DFT results

Within PET-OMat-S+D3(BJ) (machine-learned potential), trigonal ZnHgCdSe₃ [No. 156] (remark: without LO-TO splitting) is found to have a maximum zone-center phonon frequency (no LO-TO splitting) of 222 cm^-1.

Cd2SSe [R-3m] was studied in DFT-PBEsol (remark: without LO-TO splitting), where its maximum zone-center phonon frequency (no LO-TO splitting) equals 217 cm^-1.

LiAgGa2 [Fm-3m] was studied in MACE-MPA-0 (machine-learned potential) (remark: without LO-TO splitting), where its maximum zone-center phonon frequency (no LO-TO splitting) equals 279 cm^-1.

Within DFT (LDA), tetragonal ordered Sn₀.₅Ge₀.₅S [No. 123] (remark: without LO-TO splitting) is found to have a maximum zone-center phonon frequency (no LO-TO splitting) of 186 cm^-1.

Within PET-OMat-S (machine-learned potential), Sc3SnGe [Pm-3m] (remark: without LO-TO splitting) is found to have a maximum zone-center phonon frequency (no LO-TO splitting) of 386 cm^-1.

tetragonal ordered Ge₀.₁₂₅Si₀.₈₇₅ [No. 115] was studied in revPBE (remark: without LO-TO splitting), where its maximum zone-center phonon frequency (no LO-TO splitting) equals 489 cm^-1.

rhombohedral AlGaIn₂Sb₄ [No. 160] was studied in DFT-PBEsol (remark: without LO-TO splitting), where its maximum zone-center phonon frequency (no LO-TO splitting) equals 310 cm^-1.

Within DFT (LDA), trigonal Co₂Ir [No. 164] (remark: not the ground state; without LO-TO splitting) is found to have a maximum zone-center phonon frequency (no LO-TO splitting) of 312 cm^-1.

Within DFT-PBE, SiGe [P3m1] (-0.8% biaxial strain in the (0001) plane) (remark: without LO-TO splitting) is found to have a maximum zone-center phonon frequency (no LO-TO splitting) of 476 cm^-1. In the lab, Si0.5Ge0.5 (diamond-type random alloy, Fd-3m) shows a highest zone-centre phonon of 490 cm⁻¹ (film, 300 K, Raman scattering).

hexagonal Si [No. 194] was studied in PET-OMAD-S (machine-learned potential) (remark: without LO-TO splitting), where its maximum zone-center phonon frequency (no LO-TO splitting) equals 260 cm^-1. As measured, Si (diamond cubic, Fd-3m) has a highest zone-centre phonon of 520 cm⁻¹ (single crystal, micro-Raman).

tetragonal HfMgS₃ [No. 99] was studied in PET-OMAD-S+D3(BJ) (machine-learned potential) (remark: without LO-TO splitting), where its maximum zone-center phonon frequency (no LO-TO splitting) equals 414 cm^-1.

hexagonal CuCo₃ [No. 187] was studied in PET-OMat-S (machine-learned potential) (remark: without LO-TO splitting), where its maximum zone-center phonon frequency (no LO-TO splitting) equals 277 cm^-1.

3R-WS₂ [No. 160] (sheared by +2.4% between the [11̄00] and [0001] axes) was studied in DFT (LDA) (remark: without LO-TO splitting), where its maximum zone-center phonon frequency (no LO-TO splitting) equals 438 cm^-1. Experimentally, unstrained WS2 (P63/mmc) has a highest zone-centre phonon of 438.3 cm⁻¹ (powder, 300 K, infrared reflectance).

Within SevenNet-l3i5 (machine-learned potential), Ca4FeTaO8 [Cmmm] (remark: without LO-TO splitting) is found to have a maximum zone-center phonon frequency (no LO-TO splitting) of 864 cm^-1.

Within DFT-PBEsol, A15 OsMo₃ (+2.4% biaxial (001) strain at constant perpendicular cell length) (remark: without LO-TO splitting) is found to have a maximum zone-center phonon frequency (no LO-TO splitting) of 256 cm^-1.

Within PET-OMat-S (machine-learned potential), orthorhombic InTlPAs [No. 25] (remark: without LO-TO splitting) is found to have a maximum zone-center phonon frequency (no LO-TO splitting) of 274 cm^-1.

Within DFT-PBE, cubic NbBiBa₂O₆ [No. 225] (remark: without LO-TO splitting) is found to have a maximum zone-center phonon frequency (no LO-TO splitting) of 747 cm^-1.

Within PBE+D4, zinc blende InSb ((111) in-plane biaxial strain of +2%) (remark: without LO-TO splitting) is found to have a maximum zone-center phonon frequency (no LO-TO splitting) of 173 cm^-1. In experiments on unstrained InSb (zincblende, F-43m), the highest zone-centre phonon is 179.6 cm⁻¹ (300 K, polarized micro-Raman).

orthorhombic MgSiN₂ ((010) in-plane biaxial strain of +2.4%) was studied in DFT-PBEsol (remark: without LO-TO splitting), where its maximum zone-center phonon frequency (no LO-TO splitting) equals 917 cm^-1. Experiment gives unstrained MgSiN2 (wurtzite-derived orthorhombic, Pna21) a highest zone-centre phonon of 1026 cm⁻¹ (powder, Raman).

Within DFT-PBE, α-MoSi₂ ((110) in-plane biaxial strain of -0.75%) (remark: without LO-TO splitting) is found to have a maximum zone-center phonon frequency (no LO-TO splitting) of 437 cm^-1. In the lab, unstrained MoSi2 (I4/mmm) shows a highest zone-centre phonon of 440 cm⁻¹ (Raman scattering).

rhombohedral MoSeTe [No. 160] ((0001) in-plane biaxial strain of +2.4%) was studied in PET-OMat-S+D3(BJ) (machine-learned potential) (remark: without LO-TO splitting), where its maximum zone-center phonon frequency (no LO-TO splitting) equals 309 cm^-1.

monoclinic Zn₄CdMgO₆ [No. 8] was studied in SevenNet-l3i5 (machine-learned potential) (remark: without LO-TO splitting), where its maximum zone-center phonon frequency (no LO-TO splitting) equals 559 cm^-1.

Within PET-OMAD-S (machine-learned potential), La2WO6 [I-42m] (remark: without LO-TO splitting) is found to have a maximum zone-center phonon frequency (no LO-TO splitting) of 943 cm^-1.

Within PET-OMat-S (machine-learned potential), monoclinic NiCo₃Fe [No. 8] (remark: without LO-TO splitting) is found to have a maximum zone-center phonon frequency (no LO-TO splitting) of 266 cm^-1.

monoclinic BiCs₂AsO₄ [No. 5] was studied in PET-OMat-S+D3(BJ) (machine-learned potential) (remark: without LO-TO splitting), where its maximum zone-center phonon frequency (no LO-TO splitting) equals 637 cm^-1.

Within SevenNet-0 (machine-learned potential), rhombohedral ZnHgSTe [No. 160] (remark: without LO-TO splitting) is found to have a maximum zone-center phonon frequency (no LO-TO splitting) of 252 cm^-1.

Within DFT-PBEsol, cubic TiN [No. 225] (in the unit cell of ZrN) (remark: without LO-TO splitting) is found to have a maximum zone-center phonon frequency (no LO-TO splitting) of 267 cm^-1.

Within DFT-PBEsol, wurtzite BN (remark: without LO-TO splitting) is found to have a maximum zone-center phonon frequency (no LO-TO splitting) of 1118 cm^-1. Measurements on BN (hexagonal, AA' stacking, P63/mmc) find a highest zone-centre phonon of 1366 cm⁻¹ (Raman spectroscopy).

Within SevenNet-l3i5 (machine-learned potential), Al2PBi [R-3m] (remark: without LO-TO splitting) is found to have a maximum zone-center phonon frequency (no LO-TO splitting) of 277 cm^-1.

Within PET-OMat-S (machine-learned potential), trigonal ordered ZnS₀.₆₂₅Se₀.₃₇₅ [No. 156] (remark: without LO-TO splitting) is found to have a maximum zone-center phonon frequency (no LO-TO splitting) of 320 cm^-1.

rhombohedral SnP₃ [No. 166] (under uniaxial strain of +4.5% in the [0001] direction, other dimensions fixed) was studied in PET-OMat-S (machine-learned potential) (remark: without LO-TO splitting), where its maximum zone-center phonon frequency (no LO-TO splitting) equals 398 cm^-1.

Within DFT-PBEsol, trigonal Al₂Ni [No. 164] (remark: without LO-TO splitting) is found to have a maximum zone-center phonon frequency (no LO-TO splitting) of 361 cm^-1.